Simulation summary

crystal, symmetry, system, method, remark, volume [A^3/atom], experimental value
VSi₅C₆, P3m1, "AFM, alternating (10-10) planes", PBEsol, -, 11, -
ordered Fe₂Sb₀.₅As₀.₅, P4mm, "(110) biaxial strain, ε = -2.4%", PBEsol, -, 13, -
AgCl (silver chloride), P6₃mc, -, SCAN, -, 26, AgCl (Fm-3m): volume 21.33 Å³/atom (diffraction)
PdNiGeSi, Pm, -, MACE-MPA-0 (machine-learned potential), -, 14, -
WHfMo2S8, P-6m2, -, GFN1-xTB (tight binding), doubtful: it relaxed to a cell whose proportions differ from the given one's by over 8%, 18, -
ordered Cd₀.₅Hg₀.₅S, R3m, -, r²SCAN, -, 26, -
SrAg2Sn2, I4/mmm, -, LDA, -, 24, volume 25.58 Å³/atom (diffraction)
Al₄SiO₈, C2/m, at a pressure of 1.5 GPa, PBEsol, -, 10, -
Co₃Pd₂Ni₂, R3m, -, EAM (force field), -, 12, -
Ni₃TlTe₃, P6₃/m, -, SevenNet-l3i5 (machine-learned potential), -, 23, -
ZrRe₂O₈, P-3m1, -, LDA, -, 16, -
Zn₂In₂S₅, P-3m1, -, LDA, -, 18, Zn2In2S5 (R3m): volume 22.00 Å³/atom (diffraction)
PdSe2, Pa-3, -, PET-OMAD-S (machine-learned potential), -, 19, PdSe2 (Pbca): volume 21.20 Å³/atom (diffraction)
La₂RuScO₆, P4/mmm, at a pressure of 3 GPa, PBEsol, -, 12, -
K₂CoSiO₄, Pc, -, PBE+U, -, 15, -
MgCdZnO₃, P3m1, +1.5% axial strain in the [1-100] direction, CHGNet 0.3.0 (machine-learned potential), -, 11, -
KYInTaO6, P4mm, -, MACE-MPA-0+D3(BJ) (machine-learned potential), -, 14, -
tetragonal strontium hafnate, -, -, SevenNet-l3i5+D3(BJ) (machine-learned potential), -, 14, -
Ba2ZrTiO6, Fm-3m, -, PET-OMat-S+D3(BJ) (machine-learned potential), -, 14, -
PtNi₃Si₄, Pm, at a pressure of 7.5 GPa, LDA, -, 12, -
ordered Al₀.₅Ga₀.₅Sb, P-4m2, -, PBE, -, 30, -
Ge₂CSe₆, C222, -, PBEsol, -, 29, -
VNiSi, F-43m, -, PBE, -, 14, -
Ca₄Fe₃B₂C₃, C2/m, -, PBE, -, 17, -